First-principles data

r2SCAN gives orthorhombic magnesium hexafluorotitanate (Imma) a volume of 17.6 A^3/atom.

r2SCAN predicts that trigonal CuSn3S6 (P-3m1) has a volume of 22.9 A^3/atom.

r²SCAN+rVV10 predicts that hexagonal CaAuAs (P63/mmc) has a volume of 22.0 A^3/atom.

r²SCAN+rVV10 predicts that orthorhombic LiRuWO6 (Pbcn) has a volume of 10.6 A^3/atom.

r2SCAN gives cubic Mg2NiGa (Fm-3m) a volume of 15.7 A^3/atom.

r2SCAN predicts that hexagonal Al5C3N (P63/mmc) has a volume of 11.1 A^3/atom. In the lab, Al5C3N (P63mc) shows a volume of 11.22 Å³/atom (diffraction).

r2SCAN gives tetragonal rubidium tetrafluorobromate(III) (I4/mcm) a volume of 19.6 A^3/atom.

r²SCAN+rVV10 gives orthorhombic ZnAlSbTe (Pmc21) a volume of 28.7 A^3/atom.

r²SCANh gives LuO(OH) (Pnma) a volume of 10.2 A^3/atom.

PBE predicts that monoclinic CaMnAs2 (P21/m) has a volume of 20.8 A^3/atom.

r2SCAN predicts that orthorhombic GdSnGe (Cmcm) has a volume of 24.4 A^3/atom.

PBE gives orthorhombic DyNiGe2 (Immm) a volume of 17.8 A^3/atom. Measurements on it find a volume of 18.22 Å³/atom (293 K, diffraction).

r2SCAN gives hexagonal YPtSi (P-62m) a volume of 18.7 A^3/atom.

rev-vdW-DF2 gives POIBr2 (P-1) a volume of 31.4 A^3/atom.

r²SCAN+rVV10 predicts that cubic ArNi2F6 (Fd-3m) has a volume of 13.2 A^3/atom.

r2SCAN predicts that tetragonal NaNbNi2Sb2 (I-42d) has a volume of 18.4 A^3/atom.

r2SCAN predicts that cubic MnCuBe2 (Fm-3m) has a volume of 10.2 A^3/atom.

r2SCAN predicts that Mg4Rh7P6 (Im-3m) has a volume of 14.2 A^3/atom. Measurements on it find a volume of 14.18 Å³/atom (diffraction).

PBE gives Ga2Te3 (Cc) a volume of 33.0 A^3/atom.

r²SCAN+rVV10 gives tetragonal Au2WSe4 (I-42m) a volume of 25.9 A^3/atom.

r2SCAN gives orthorhombic Li2Y3CuSn3 (Amm2) a volume of 22.9 A^3/atom.

r²SCAN+rVV10 gives RbCr3As3 (P21/m) (no spin) a volume of 21.6 A^3/atom.

r²SCAN+rVV10 gives orthorhombic Mn3CrS4 (I222) a volume of 20.6 A^3/atom.

r²SCAN+rVV10 predicts that monoclinic BaBO2Cl (P21) has a volume of 18.7 A^3/atom.